Simulation summary

With r²SCAN+U, we obtain for MnCrMoO₆ (space group P4₂nm) a theoretical least direct gap of 0.93 eV.

With HSEsol, we obtain for K₁₀Pd₅Cl₂₄ (space group P4/mmm) a theoretical least direct gap of 1.12 eV, a density of 2.66 g/cm³ and an energy above competing phases of 31 meV/atom.

Calculations on KCdGeAs2 (space group P-1) with DFT-HSE06 yield a theoretical least direct gap of 1.44 eV.

With r²SCAN+U, we obtain for KFeMo₂O₈ (space group P-3m1) a theoretical least direct gap of 2.92 eV.

With DFT-HSE06, we obtain for BaGa2Se4 (space group I422) a theoretical least direct gap of 3.11 eV.

Calculations on Ba₂LaOsO₆ (space group R-3) with DFT-HSE06 yield a theoretical least direct gap of 2.29 eV, a density of 7.41 g/cm³ and an energy above competing phases of -44 meV/atom.

With r²SCAN+U, we obtain for MgMnSi₂O₆ (space group C2) a theoretical least direct gap of 3.66 eV.

With DFT-HSE06, we obtain for ThTeSe (space group R-3m) a theoretical least direct gap of 2.50 eV.

Calculations on VRhSn (space group F-43m) with DFT-HSE06 yield a theoretical least direct gap of 1.68 eV.

Calculations on NaNbS₂ (space group P6₃/mmc) with DFT-HSE06 yield a theoretical least direct gap of 1.83 eV, a density of 4.24 g/cm³ and an energy above competing phases of -69 meV/atom.

With r²SCAN+rVV10, we obtain for Cs3W5S10F3 (space group C2) a theoretical least direct gap of 1.37 eV.

With r²SCAN+U+rVV10, we obtain for TiOBr (space group Pmmn) a theoretical least direct gap of 1.41 eV. When it is measured, the band gap is 1.65 eV.

With DFT-HSE06, we obtain for BaCdOS (space group P6₃mc) a theoretical least direct gap of 3.03 eV.

With DFT-r2SCAN, we obtain for AlNbN₂ (space group P6₃mc) a theoretical least direct gap of 1.30 eV.

Calculations on Cs₂AgIBr₂ (space group Pnma) with HSEsol yield a theoretical least direct gap of 3.84 eV, a theoretical band gap with spin-orbit coupling of 3.66 eV, a density of 4.51 g/cm³ and an energy above competing phases of -6 meV/atom. When it is measured, the optical gap is 3.53 eV (powder, UV-vis spectrum).

With DFT-r2SCAN, we obtain for YNiSb (space group F-43m) a theoretical least direct gap of 1.30 eV.

With DFT-HSE06, we obtain for CaMgGe (space group Pnma) a theoretical least direct gap of 0.39 eV.

With DFT-PBE, we obtain for KAlGeO₄ (space group Cc) a theoretical least direct gap of 3.92 eV.

Calculations on Pb₃O₄ (space group C2/m) with DFT-HSE06 yield a theoretical least direct gap of 2.21 eV.

With r²SCAN+rVV10, we obtain for Si2O3(OH)2·3H2O (space group P1) a theoretical least direct gap of 6.05 eV.

Calculations on CaSO₄ (space group Fmm2) with DFT-HSE06 yield a theoretical least direct gap of 8.58 eV.

Calculations on orthorhombic NaTaO₃ (space group Pnma) with DFT-PBE yield a theoretical least direct gap of 2.66 eV. When NaTaO3 (Pnma) is measured, the band gap is 4.1 eV (orthorhombic, direct).

Calculations on Sr₅Co₂Fe₂O₁₁ (space group Cm) with r²SCAN+U yield a theoretical least direct gap of 0.94 eV.

With DFT-r2SCAN, we obtain for NaCuTe (space group P-43m) a theoretical least direct gap of 1.62 eV.

Calculations on Ba₃MgO₄ (space group P2₁/m) with DFT-r2SCAN yield a theoretical least direct gap of 3.15 eV.

Calculations on LiBaNbS₄ (space group I-4) with r²SCANh yield a theoretical least direct gap of 2.74 eV and a density of 3.19 g/cm³.

With DFT-HSE06, we obtain for Cs₃CdH₅ (space group I4/mcm) a theoretical least direct gap of 3.63 eV.

Calculations on MnSe (space group P-43n) with DFT-r2SCAN yield a theoretical least direct gap of 1.40 eV. Experimentally, MnSe (F-43m) has a band gap of 3.4 eV (film).

With DFT-HSE06, we obtain for SrAcS₂F (space group P4/nmm) a theoretical least direct gap of 2.94 eV.

With DFT-HSE06, we obtain for KBa₂ScTe₄ (space group Cmmm) a theoretical least direct gap of 1.93 eV.

Calculations on LuBiSe₃ (space group Pnma) with DFT-HSE06 yield a theoretical least direct gap of 2.10 eV.

Calculations on CsLuMo₂O₈ (space group P-3m1) with DFT-HSE06 yield a theoretical least direct gap of 5.73 eV, a density of 4.04 g/cm³ and an energy above competing phases of -28 meV/atom.